Calculated properties

crystal & symmetry & system & functional & remark & result & lab value \\
\hline
La2Zr2O7 & C2/m & - & DFT (r2SCAN) & - & modulus of rigidity (Hill average) 22.65 GPa; Young's modulus E in the Hill approximation 63.03 GPa; Poisson's ratio νH in the Hill approximation 0.391; longitudinal sound speed in the polycrystalline material 5.169 km/s; polycrystalline transverse sound velocity 2.185 km/s & La2Zr2O7 (Fd-3m): Poisson's ratio 0.28, longitudinal speed of sound 6.371 km/s (polycrystal, 98.75% dense, ultrasonic reflection), transverse speed of sound 3.72 km/s (polycrystal, 98.75% dense, ultrasonic reflection); La2Zr2O7 (pyrochlore, Fd-3m): shear modulus 94.2 GPa (ceramic, 298 K, fully dense value, ultrasonic pulse-echo), Young's modulus 238.8 GPa (ceramic, 298 K, fully dense value, ultrasonic pulse-echo) \\
PbSiCSn & Pmm2 & - & DFT (PBEsol) & - & power reflection coefficient at 589 nm 62.42 %; 589 nm refractive index 3.466; optical extinction coefficient at a wavelength of 589 nm 4.117; 193 nm refractive index 1.209; optical extinction coefficient at a wavelength of 193 nm 1.954 & - \\
VBr2I & Ama2, no. 40 & ↑↓↑↓ spin order & vdW-DF2 & - & highest spin magnetic moment among all atomic sites 1.815 μ_B; relative energy (FM start = 0) 113.8 meV per V atom & - \\
WMoSSe3 & Pm, no. 6 & uniaxially strained by -0.8% along [010] & mBJ & doubtful & electron effective mass m* 0.68 m_e & - \\
RhRu7 & Fm-3m, no. 225 & - & SevenNet-0 (machine-learned potential) & - & atomic volume 14 Å³ per atom & - \\
CaNi3Si2 & P6/mmm, no. 191 & biaxially strained by -1% in the (10-10) plane & PET-OMat-S (machine-learned potential) & - & atomic volume 14 Å³ per atom & - \\
Mn3As & P6322, no. 182 & - & rMS-RPBEl & not the ground state & atomic volume 15 Å³ per atom & - \\
YRuPO & P4/nmm, no. 129 & biaxially strained by +1% in the (001) plane & MS-B86bl & - & computed VBM–CBM gap 0.0 eV & - \\
MgRuIn & Amm2 & -1.2% biaxial strain in the (001) plane & hybrid DFT (HSE06) & - & atomic volume 17 Å³ per atom & - \\
Zr3Co3Zn2Hg & Ama2, no. 40 & Pm ordering, 67% unlike pairs & hybrid DFT (HSE06) & - & computed VBM–CBM gap 0.0 eV & - \\
WCo6 & I4/mmm, no. 139 & - & DFT (r2SCAN) & - & electron spin polarization in an energy window around EF -44.63 %; highest spin magnetic moment among all atomic sites 1.942 μ_B & - \\
TaWSSe3 & P-3m1, no. 164 & at 8 gigapascals & vdW-DF2 & - & computed VBM–CBM gap 0.0 eV & - \\
C14H12F4I2N2 & P21/c, no. 14 & - & optB88-vdW & - & harmonic average of the effective mass of holes over crystal directions 3.893 m_e & - \\
Sn6GeSi3 & R3m, no. 160 & biaxially strained by +1.5% in the (0001) plane & PET-OMAD-S (machine-learned potential) & - & strain energy 3.602 meV/atom; average of the two in-plane principal stresses (tension taken as positive) 1.305 GPa & - \\
LaCu2BiO2S2 & Cmm2, no. 35 & - & DFT (PBEsol) & - & median energy of optical excitations 4.631 eV & - \\
WCoPt2 & P4/mmm, no. 123 & - & v2-sregTM & not the ground state & computed VBM–CBM gap 0.0 eV & - \\
HfSn2SSe5 & P3m1 & -0.75% uniaxial strain along [1-100] & rev-vdW-DF2 & - & harmonic average of the effective mass of holes over crystal directions 0.477 m_e; strain energy 0.472 meV/atom; longitudinal stress in uniaxial tension (+) or compression (−) -0.757 GPa & - \\
Cu7In & Fm-3m, no. 225 & - & MS1 & - & DOS within ~0.2 eV of EF 0.239 states/eV per atom & - \\
FeCo4Pd & P3m1, no. 156 & - & PBEsol+DMFT & - & largest screened d-shell local moment in the paramagnetic phase 2.053 μ_B; largest instantaneous d-electron local moment 2.511 μ_B & - \\
TiTaIrNi5 & Pmm2, no. 25 & - & DFT (LDA) & doubtful: it includes the strain energy of another functional's geometry & formation enthalpy -0.5 eV atom⁻¹ & - \\
Al3In3P2As3Sb & Pmm2 & - & hybrid DFT (HSE06) & - & computed smallest valence-to-conduction band gap at the same k-point 1.296 eV & - \\
TiPtSi2 & Pmmm, no. 47 & uniaxially strained by -3% along [010] & PET-MAD-S 1.6 (machine-learned potential) & doubtful: it relaxed to a cell whose proportions differ from the given one's by over 8% & atomic volume 14 Å³ per atom & - \\
NaMg2InSe4 & Ama2 & - & hybrid DFT (HSE06) & - & computed VBM–CBM gap 2.0 eV & - \\
BeHg2ZnTe4 & R3m, no. 160 & - & PET-MAD-S 1.6 (machine-learned potential) & without LO-TO splitting & highest optical phonon frequency at Γ 459 1/cm & - \\